When LaMg2GaO5 (space group P-1, No. 2) is calculated with r2SCAN+rVV10, the calculated band gap is 3.7 eV.
When LiFeP2O7 (space group P1, No. 1) is calculated with r2SCAN+U, the calculated band gap is 2.2 eV. Experiment gives LiFeP2O7 (P21) an optical gap of 2.58 eV (single crystal, absorption edge in optical transmission).
We ran HSE06 hybrid DFT on ordered FrNdMg0.5Cd0.5Po3 (space group Amm2, No. 38) (remark: 4f levels left out) and found that its calculated band gap is 1.8 eV.
When InSe (space group C2/m, No. 12) is calculated with G0W0 with spin-orbit coupling, the calculated band gap is 2.3 eV. Experimentally, InSe (rhombohedral, R3m) has a band gap of 1.32 eV (indirect).